DFT results

1. ordered Si0.5Sn0.5 [Pm-3m]: SevenNet-l3i5 (machine-learned potential) formation energy per atom 0.45 eV/atom
2. Pb2SnTiO6 [R3m]: PBEsol+U calculated minimum direct band gap 2.571 eV
3. ordered In0.5Al0.5BN2 [Pm], under biaxial strain of +2% in the (010) plane: r2SCAN meta-GGA (remark: doubtful) m_h* (harmonic average over directions) 0.532 m₀
4. NbAg [P4/mmm], under biaxial strain of -3% in the (001) plane: DFT (PBEsol) mean atomic volume 16.3 Å3/atom
5. In6GaSb7 [R3m], under biaxial strain of +1.6% in the (0001) plane: DFT (PBE) a 4.726 Å, length of lattice vector c 79.07 Å, crystal density 5.246 g/cm³, average nearest-neighbour interatomic distance 2.847 Å, d_min(Ga–first shell) 2.705 Å, longest center-to-vertex distance in the Ga coordination polyhedron 2.833 Å
6. La4YLuO9 [Cm], +1% biaxial strain in the (100) plane: DFT (PBEsol) mean atomic volume 15.1 Å3/atom
7. TiTaAlC [P6_3mc]: r2SCAN meta-GGA electronic DOS in a window of about ±0.4 eV centered on the Fermi energy 0.322 states/eV per atom
8. Cd2HgZn3Te6 [P3m1], 40% unlike-species pairs, P3m1 ordering: HSE06@PBE calculated electronic band gap 1.14 eV
9. Mn3TeO6 (manganese orthotellurate) [R-3], under biaxial strain of +2% in the (0001) plane: PBE+U (remark: not the ground state) magnetic moment 1.50 μB/atom
10. Nb2BO [R-3m]: DFT (PBE) electronic DOS in a window of about ±0.2 eV centered on the Fermi energy 0.294 states/eV per atom, mean carrier speed at the Fermi energy 7.043 10⁵ m/s
11. VMn [Pm-3m]: DFT (PBEsol) crystal density 7.631 g/cm³, average nearest-neighbour interatomic distance 2.464 Å, a 2.846 Å, mean bond length between the V site and its 8 nearest neighbours 2.464 Å; vs experiment: a = 2.9 Å (diffraction)
12. Sc3InN4 [Cmmm]: DFT-LDA a 6.287 Å, cell length b 8.985 Å, length of lattice vector c 3.171 Å, crystal density 5.667 g/cm³, average nearest-neighbour interatomic distance 2.209 Å
13. CoPd [R-3m]: DFT (PBE) mean atomic volume 13.4 Å3/atom
14. LuTa3O9 [P2_1/m], under biaxial strain of -2.25% in the (100) plane: PET-OMAD-S (machine-learned potential) mean atomic volume 12.0 Å3/atom
15. ordered Hf0.25Zr0.25Ti0.5O2 [Cmm2], uniaxial [100] strain of -1%: MS2 (remark: doubtful: the result may have an error that comes from the set-up or the analysis) m_e* 1.31 m₀
16. ordered Ga0.25In0.75P0.25Sb0.5As0.25 [Pm]: r2SCAN meta-GGA (remark: doubtful: the gap is so narrow that the bands may be crossed or inverted) calculated electronic band gap 0.13 eV
17. Cu3In2AlO6 [P-3m1]: r2SCAN meta-GGA calculated minimum direct band gap 1.471 eV
18. KNaNiF4 [Fmm2]: DFT (PBE) calculated electronic band gap 1.74 eV
19. Y2BiO2 [I4/mmm]: DFT (PBEsol) (remark: doubtful) electronic DOS in a window of about ±0.2 eV centered on the Fermi energy 0.118 states/eV per atom
20. In2CoNiBi2 [R3m], +2.25% [0001] uniaxial strain, lateral dimensions fixed: PET-OMat-S (machine-learned potential) E_strained − E_unstrained 2.667 meV atom⁻¹, longitudinal stress in uniaxial tension (+) or compression (−) 1.659 GPa
21. YSc3Al4N8 [R-3m]: PET-MAD-S 1.6+D3(BJ) (machine-learned potential) (remark: without LO-TO splitting) top zone-centre optical mode 762 cm-1
22. RbCaI3 [Pnma]: DFT (PBE) (remark: doubtful) m_h* (harmonic average over directions) 0.944 m₀
23. ordered Hf0.8Zr0.2O2 [C2/m], pressurized to 2.5 GPa: SevenNet-l3i5 (machine-learned potential) mean atomic volume 10.9 Å3/atom
24. TiMo3N4 [P-3m1], under biaxial strain of -2% in the (0001) plane: DFT-LDA out-of-plane strain normal to (0001) 1.045 %
25. ordered Mg0.5Cd0.5Se [P3m1]: DFT-LDA Hill-averaged shear modulus G_H 15.08 GPa, VRH-averaged elastic modulus E 41.39 GPa, C11 76.19 GPa, C12 47.13 GPa, C13 39.66 GPa
26. ordered W0.5Mo0.5STe [P-6m2], uniaxial [0001] strain of -1%: PET-OMAD-S+D3(BJ) (machine-learned potential) E_strained − E_unstrained 0.638 meV atom⁻¹, longitudinal stress in uniaxial tension (+) or compression (−) -1.102 GPa
27. Cs2GeF6 (cesium hexafluorogermanate) [Fm-3m]: DFT (PBEsol) calculated electronic band gap 6.30 eV
28. AlInO3 [P6_3/mmc], constrained to the ScInO3 lattice: DFT-LDA lowest Γ-point phonon frequency excluding acoustic modes (imaginary reported as negative) 80.52 cm-1, mean clamped-ion dielectric constant 4.423, orientationally averaged refractive index in the long-wavelength limit 2.103
29. Hf2SnGeO8 [Immm], at 2.5 GPa: MACE-MPA-0 (machine-learned potential) (remark: without LO-TO splitting) top zone-centre optical mode 766 cm-1
30. Ga2AlSb3 [Imm2]: PBE+D3(BJ) calculated electronic band gap 0.44 eV
31. Al2ZrO5 [Cmcm], +3.38% shear strain between [100] and [001]: PBE0@PBE calculated minimum direct band gap 7.604 eV
32. RuFe5Pt2 [Cmmm], [100], [010] shear strain component = +1.5%: DFT (PBE) calculated electronic band gap 0.00 eV